Simulation summary

According to r²SCAN, RaCu4Se3 (space group Cmcm) has a volume per atom of 20.7 A^3/atom.

According to r²SCAN+rVV10, CsCuHfTe3 (space group Cmcm) has a volume per atom of 31.6 A^3/atom.

As measured, NaNbO3 (R-3) has a volume of 12.83 Å³/atom (diffraction). According to HSE06+D3, ilmenite-type NaNbO3 has a volume per atom of 12.3 A^3/atom.

According to r²SCAN, orthorhombic RhTaO4 (space group #30) has a volume per atom of 11.1 A^3/atom.

At the r²SCAN level, hexagonal LiV3N4 (space group #194) shows a volume per atom of 8.6 A^3/atom.

In the lab, Na2WO4 (Fd-3m) shows a volume of 13.59 Å³/atom (298 K, diffraction). According to r²SCAN, triclinic Na2WO4 (space group #2) has a volume per atom of 15.6 A^3/atom.

According to r²SCAN+rVV10, rhombohedral CdZr3Se3S4 (space group #148) has a volume per atom of 25.1 A^3/atom.

In experiments on ZnSO4 (Pnma), the volume is 11.48 Å³/atom (diffraction). At the r²SCAN level, zinkosite (ZnSO4) shows a volume per atom of 11.4 A^3/atom.

According to r²SCAN, monoclinic Rh5Si4 (space group #11) has a volume per atom of 13.7 A^3/atom.

According to r²SCAN, orthorhombic Zr2GeSi3 (space group #38) has a volume per atom of 17.1 A^3/atom.

Experiment gives MgAlBO4 (Pnma) a volume of 8.66 Å³/atom (diffraction). At the r²SCAN level, MgAlBO4 (space group Pnma) shows a volume per atom of 8.7 A^3/atom.

According to r²SCAN, trigonal Sc2ZrB4Bi2 (space group #164) has a volume per atom of 16.3 A^3/atom.

According to r²SCAN+U, LiMg7AlV6O15 (space group P1) has a volume per atom of 9.5 A^3/atom.

According to r²SCAN, Ba2Al9 (space group Cmcm) has a volume per atom of 23.0 A^3/atom.

According to r²SCAN, Y2NiAg2 (space group I4/mmm) has a volume per atom of 20.4 A^3/atom.

According to r²SCAN, tetragonal SnClF3 (space group #88) has a volume per atom of 23.1 A^3/atom.

At the r²SCAN+rVV10 level, rhombohedral Rb2BaCr2O8 (space group #166) shows a volume per atom of 16.2 A^3/atom.

According to r²SCAN+rVV10, Li6PbZnF12 (space group R-3) has a volume per atom of 11.1 A^3/atom.

According to HSE, rhombohedral Sc4Hf3O12 (space group #148) has a volume per atom of 11.6 A^3/atom.

According to r²SCAN, triclinic Os2Be2SiPH (space group #1) has a volume per atom of 10.2 A^3/atom.

According to r²SCAN, tetragonal UNi2P2 (space group #139) has a volume per atom of 14.3 A^3/atom.

According to r²SCAN, cubic LaNi7Pt48Zn7Al (space group #216) has a volume per atom of 14.9 A^3/atom.

According to r²SCAN, monoclinic Hf2TeO7 (space group #14) has a volume per atom of 12.3 A^3/atom.

At the r²SCAN level, orthorhombic BeB2ON2 (space group #36) shows a volume per atom of 6.3 A^3/atom.

According to r²SCAN, hexagonal Cu3Nb7O19 (space group #176) has a volume per atom of 11.7 A^3/atom.

According to r²SCAN0, orthorhombic Ba7Ca8SnO16 (space group #31) has a volume per atom of 17.5 A^3/atom.

At the r²SCAN+rVV10 level, La3InTe2 (space group Immm) shows a volume per atom of 34.4 A^3/atom.

According to r²SCAN+rVV10, triclinic Pt4Br7F9 (space group #1) has a volume per atom of 19.6 A^3/atom.

According to r²SCAN+rVV10, monoclinic AuP5O13 (space group #7) has a volume per atom of 12.5 A^3/atom.

According to r²SCANh, Y16AuGa15O48 (space group P-1) has a volume per atom of 11.0 A^3/atom.

At the HSE06+D3 level, monoclinic AgMn16O48Cl15 (space group #6) shows a volume per atom of 17.4 A^3/atom.

At the r²SCAN+rVV10 level, monoclinic BiAl(BO3)2 (space group #5) shows a volume per atom of 12.2 A^3/atom.